First-principles data

Formula; Case; measured; Theory; Volume [Å³/atom]
macedonite (PbTiO3); +0.75% uniaxial strain along [110]; unstrained PbTiO3 (P4mm): volume 12.68 Å³/atom (298 K, diffraction); WC; 12.3